Formula & Symmetry & System & Functional & Remark & Result & observed \\
\hline
HfZrSnS6 & R3 & sheet, 1 layer & HSE06+D3 & - & ionisation energy 7.29 eV & - \\
monoclinic Al4AsGaP4 & Cm & (010) facet, 3.9 Å thin film & DFT-PBEsol & - & ionisation energy 5.85 eV & - \\
tetragonal CoGe4Ni3Y2 & P-4m2 & - & DFT-PBEsol & - & density of states within about 0.4 eV of the Fermi energy 0.557 states/eV per atom; spin polarisation near the Fermi level -0.05 %; largest single-site spin moment (m_max) 0.648 μ_B & - \\
orthorhombic Bi3InSe6 & Cmc21 & - & DFT-r2SCAN & - & a 11.57 Å; lattice parameter b 14.39 Å; cell length c 6.984 Å & - \\
orthorhombic plutonium monosilicide (PuSi) & Pnma & - & DFT-PBEsol & - & volume per atom 20.9 Å³/atom & volume = 21.85 Å³/atom (diffraction) \\
monoclinic Ge7Sn5 & Cm & - & r2SCAN+SOC & - & density of states within about 0.4 eV of the Fermi energy 0.070 states/eV per atom & - \\
LaYS3 & P21/m & - & PET-OMAD-S (machine-learned potential) & - & volume per atom 24.6 Å³/atom & - \\
rhombohedral FeNi6 & R-3 & (10-11) facet, 12.3 Å thin film & DFT-PBEsol & - & E_surf 2.82 J/m² & - \\
CaRhAsF & P4/nmm & neutral F vacancy, 32-atom cell & DFT-r2SCAN & - & avg. 1NN radial relaxation around the defect (+ outward, − inward) 0.083 Å; maximum atomic displacement in the host lattice 0.083 Å & - \\
CaGa2Pt2 & - & slab model of the (100) surface, slab thickness of about 8 Å, indexed in the ordered cell, Ca atoms nearest the surface replaced with Ba & DFT-HSE06 & - & density of states within about 0.2 eV of the Fermi energy 0.380 states/eV per atom & - \\
monoclinic Br4HgTl2 & C2/m & - & AM05 & doubtful: it relaxed to a cell whose proportions differ from the given one's by over 8% & formation energy per atom -0.86 eV per atom & - \\
tetragonal O4SbV & I41md & neutral O vacancy (next to 1 Sb and 2 V), supercell size: 24 atoms & DFT-r2SCAN & - & avg. 1NN radial relaxation around the defect (+ outward, − inward) -0.008 Å; maximum atomic displacement in the host lattice 0.313 Å & - \\